rocksalt tin monophosphide by isotropic Eliashberg theory in r2SCAN => superconducting transition temperature from isotropic Eliashberg theory 2.5 K; vs experimental value: superconducting temperature 2.8 K
tin oxalate (SnC₂O₄) (C2/c) by r2SCAN, of the electrons alone, at long wavelengths => birefringence magnitude 0.159, refractive index (RI) 1.838
Ru₂YP₂ (I4/mmm) by PBEsol => bulk resistivity at room temperature 18.0 uOhm cm
InAc₂La (P4/mmm) by r2SCAN+rVV10 => density 8.24 g cm⁻³, energy above the convex hull of competing phases 46 meV atom⁻¹, atomization energy per atom 3.94 eV per atom, DOS(E_F) 1.39 per eV per atom
In₂Mg (Cmmm) by r2SCAN with the coupling to phonons => linear specific heat coefficient at the r2SCAN level 4.20 mJ/(mol K²)
TlMgSb (P4/nmm) by HSE06 => calculated band gap 0.49 eV
CdY₄Br₁₂ (C2/m) by r2SCAN+rVV10 => calculated E_P at the smallest direct gap 0.06 eV
TlNaSe₂ (I4₁/amd) by r2SCAN, of the electrons alone => refractive index (RI) 3.126, birefringence magnitude 0.070
PtMg₂Te₂I₄ (P3̄m1) by r2SCAN with spin-orbit coupling => VB-edge spin splitting Δ_v from r2SCAN 0.000 meV, r2SCAN Rashba coefficient α_R at the valence band maximum 0.00 eV Å, r2SCAN spin splitting at the conduction band minimum 0.000 meV, Rashba parameter at the conduction band minimum (r2SCAN) 0.00 eV Å, r2SCAN VBM valley splitting 0.000 meV
InGeTe3 (R-3), temperature: 300 by r2SCAN+rVV10 => largest principal value of the lattice thermal conductivity tensor at room temperature from r²SCAN with van der Waals interactions 2.3 W m-1 K-1, mean κ_lat at room temperature with no phonon–isotope scattering (r2SCAN phonon BTE) 1.78 W m-1 K-1, four-phonon contribution to the total scattering rate of heat-carrying phonons at room temperature (BTE, r2SCAN) 6 %, Λ_50 at room temperature (phonon BTE, r2SCAN) 37.7 nm
SrPd (Fm-3m) by r²SCAN => ΔE_f -0.42 eV per atom
ScPt₂Te₄I (P3m1) by r2SCAN+rVV10 => density 7.87 g cm⁻³, energy above the convex hull of competing phases 132 meV atom⁻¹, atomization energy per atom 4.17 eV per atom, DOS(E_F) 0.42 per eV per atom
chalcopyrite silver aluminium diselenide (I4̄2d) by HSE06 => calculated band gap 2.30 eV; vs experimental value: band gap 2.55 eV (chalcopyrite)
aluminium orthoborate (AlBO₃) (R3̄c), temperature: 300, grain: 20, mass of: Al, mass: 103.0 by Boltzmann equation in PET-MAD, on a structure that the potential relaxed and DFT didn't, with Al's mass set to 103 => average lattice thermal conductivity at room temperature from the Boltzmann transport equation (machine-learned potential, mass of one element changed) 22.37 W m-1 K-1, lattice thermal conductivity along the most conductive direction at room temperature from the Boltzmann transport equation (machine-learned potential, atomic mass of one element changed) 22.50 W m-1 K-1, lattice thermal conductivity along the least conductive direction at room temperature (BTE, machine-learned potential, atomic mass of one element changed) 22.12 W m-1 K-1, κ_L,max/κ_L,min at room temperature with the mass of one element altered (MLIP, BTE) 1.02, mean lattice thermal conductivity κ_l at room temperature from Boltzmann transport using an ML potential, with all elements monoisotopic and one assigned a different mass 22.69 W m-1 K-1, average phonon linewidth-to-frequency ratio at room temperature from the Boltzmann transport equation using a machine-learned potential with the mass of one element altered 0.9 %
BiI₂Cl (C2/m) by r2SCAN, averaged at 300 K => average effective mass of holes 1.57 mₑ
MoTeO₅ (P2₁) by r2SCAN+rVV10 => net magnetization 0.00 Bohr magnetons per atom